Computed values

Q: What does r2SCAN+rVV10 give for Ga₁₃Cs₃As₁₀ in R3̄ (non-spin-polarized)?
A: The volume is 24 Å³/atom.

Q: What does r2SCAN+U+rVV10 give for the (100) face of inverse spinel Ga₂CuO₄ in Imma?
A: The ionization potential is 6.9 eV.

Task: estimate the r²SCAN result for NaYMnWO6 in P-1.
Answer: density 6.32 g/cm³, energy above competing phases 41 meV/atom and cohesive energy 6.01 eV/atom

Q: What does r²SCAN give for Ag₂O in Fd3̄m?
A: The magnetic moment is 0.0 μB/atom.

Task: estimate the derived from HSE06, and from the study of a defect (r2SCAN, against HSE06's band edges, with one trapped carrier's self-interaction removed) result for Sn at the Sb position (Sn_Sb) in CsSbSe₂ in C2/c.
Answer: distance of the dopant's acceptor level from the nearer band edge 1.12 eV

Q: What does r²SCAN give for the (110) face of HfAgSbSe₄ in P4₁22?
A: The surface energy is 0.3 J/m2.

Q: What does r2SCAN with spin-orbit coupling give for Ba₉Na₁₄K₄O₁₈ in C2/m?
A: The spin splitting at the valence edge in r2SCAN is 0.000 meV, the linear coefficient of the valence edge's spin splitting in r2SCAN is 0.00 eV Å, the share of Rashba's pattern in the valence edge's spins in r2SCAN is 0.00 %, the spin splitting at the conduction edge in r2SCAN is 0.000 meV and the linear coefficient of the conduction edge's spin splitting in r2SCAN is 0.00 eV Å.

In experiments on MnSeO4 (Pnma), the volume is 13.39 Å³/atom (diffraction).
Q: What does r2SCAN+U+rVV10 give for MnSeO₄ in R3̄?
A: The volume is 13 Å³/atom.

Task: estimate the r²SCAN result for the (211) face of Ir₃RhSi₂ in P4̄m2.
Answer: surface energy 2.3 J/m2

Task: estimate the r²SCAN result for Nb₄Na₁₃O₁₇ in P1̄.
Answer: shear modulus 48 GPa

Q: What does r²SCAN give for Hf₂Y₂Ba₃Si₁₆N₂₈ in P3m1?
A: The formation energy is -1.4 eV/atom.

Task: estimate the r²SCAN result for CoGa2Al in Cmmm.
Answer: shear modulus 71 GPa and Young's modulus 175 GPa

Task: estimate the r²SCAN result for Ga₂Zr₆Sc₃Ge₆Te in Pmmn.
Answer: formation energy -0.9 eV/atom

Task: estimate the r2SCAN+U result for Sr6Mn2Fe2O13 in P4/mmm.
Answer: volume 13 Å³/atom

Q: What does r²SCAN give for Sn₁₈Pb₈NaTe₂₇ in Fm3̄m?
A: The volume is 33 Å³/atom.

Q: What does r2SCAN+rVV10 give for AgLaTe₂ in P2₁/c?
A: The magnetic moment is 0.0 μB/atom.

Q: What does r²SCAN give for a neutral vanadium-site vacancy (v_V) in wakefieldite (VYO₄) (V-rich)?
A: The formation energy is 13.7 eV.

Task: estimate the r2SCAN+rVV10 result for GeOsS in P2₁2₁2₁.
Answer: energy of the cheapest swap of two unlike atoms 4.83 eV

Q: What does r²SCAN give for Au₂Ta₃C in P3m1?
A: The formation energy is -0.3 eV/atom.

Task: estimate the r²SCAN result for Hf₂Sc₆NaN₉ in P6̄m2 (non-spin-polarized).
Answer: formation energy -2.0 eV/atom

Task: estimate the r2SCAN+rVV10 result for the (0001) face of Al₂NiZn₂F₁₄ in P3̄.
Answer: semilocal ionisation energy 11.52 eV and semilocal electron affinity 9.53 eV

Task: estimate the band alignment (HSE06, as a correction to r2SCAN+rVV10) result for the (010) face of ordered Cd₀.₅Zn₀.₅GeN₂ in Pc (against: water) (remark: about 0.4 eV less on a face of like energy).
Answer: margin for making hydrogen at pH 7 by HSE06 0.67 eV and limiting margin for splitting neutral water by HSE06 at the most stable face 0.67 eV

Task: estimate the an optimally tuned hybrid with spin-orbit coupling result for W₆Zn₁₀Mg₁₀ON₂₄Te in P3.
Answer: computed band gap 3.9 eV

Task: estimate the r2SCAN+rVV10 result for the (101̄0) face of In₇TlN₈ in P3m1.
Answer: surface energy 1.5 J/m2

Task: estimate the r²SCAN result for the (211) face of NiCo₃ in Pm3̄n (slab: large).
Answer: adsorption energy of H2O by r2SCAN -0.72 eV, adsorption energy of NH3 by r2SCAN -1.03 eV and adsorption energy of H2O less that of NH3 by r2SCAN 0.31 eV

Task: estimate the the study of adsorption in BEEF-vdW (on RPBE's structures) result for the (01-12) surface of PdCu3Ga2 in P-3m1 (slab: large).
Answer: spread of the adsorption energy of H over BEEF-vdW's ensemble 0.10 eV, spread of the adsorption energy of CO over BEEF-vdW's ensemble 0.15 eV and spread of the adsorption energy of H less that of CO over BEEF-vdW's ensemble 0.09 eV

Task: estimate the r²SCAN result for the (011̄) face of AlZnCd₈Ag₁₅Ge₇Se₃₂ in P1.
Answer: surface energy 0.3 J/m2

Task: estimate the PBEsol result for Ga₄Au₂PtBa in P4/mmm.
Answer: density 10.22 g/cm³ and states at Fermi level 0.41 per eV per atom

Q: What does r²SCAN give for KC₃ON₄H in C2/c?
A: The magnetic moment is 0.0 μB/atom.

Task: estimate the vdW-DF-cx result for TaN₂H₂ in R3̄m.
Answer: formation energy -0.6 eV/atom

When Co2B (I4/mcm) is measured, the saturation moment per atom is 0.5222 μB (single crystal, easy-axis spontaneous magnetization from Arrott-Belov plots).
Q: What does r²SCAN give for Co2B in Fddd?
A: The magnetic moment is 0.9 μB/atom.

Task: estimate the r²SCAN result for Ta₉HfO₂₅ in P1̄.
Answer: bulk modulus 130 GPa